Computed values

Crystal & Space group & System & experiment & Functional & Computed smallest direct gap [eV] \\
\hline
Al3Ga2As2Sb3(11-20) & R3m & 8.4 Å slab & - & DFT-PBEsol & 1.135 \\
Sb6S2Te7(100) & C2/m & 8.3 Å slab & - & HSE12 & 1.444 \\
SnPb3Se4(110) & P4/mmm & 9.1 Å slab & - & HISS & 0.987 \\
Sr2PtH6 & Cmce & (110) surface, 10.3 Å film & - & optB88-vdW & 2.089 \\
AlGa3N4 & R3m & - & AlGa3N4 (alloy, P63mc): band gap 3.95 eV (film, 106 nm, 300 K, spectroscopic ellipsometry) & DFT (LDA) & 2.201 \\
ZnCd2PbSe4(010) & Cm & 8.5 Å slab & - & DFT-HSE06 & 2.157 \\
CoPSe (cobalt phosphoselenide) & P2_1/c & (100) face, 11.1 Å slab & - & BEEF-vdW & 0.527 \\
CdMgSSe(010) & Cm & 4.2 Å slab & - & DFT-HSE06 & 3.658 \\
Ga4N3As(010) & Cm & 5.0 Å slab & - & HSEsol & 1.789 \\
CaF2 & Fm-3m & (311) surface, 8.2 Å film & bulk CaF2 (fluorite, Fm-3m): smallest direct gap 11.7 eV (single crystal, Γ15-Γ1 interband transition, above exciton peak, reflection spectra) & r²SCAN+D4 & 6.325 \\
CaPtAs & Pmc21 & (110) surface, 11.7 Å film & - & EV93 & 0.300 \\
ZnCdMg2Se4(010) & Cm & 6.3 Å slab & - & HISS & 3.631 \\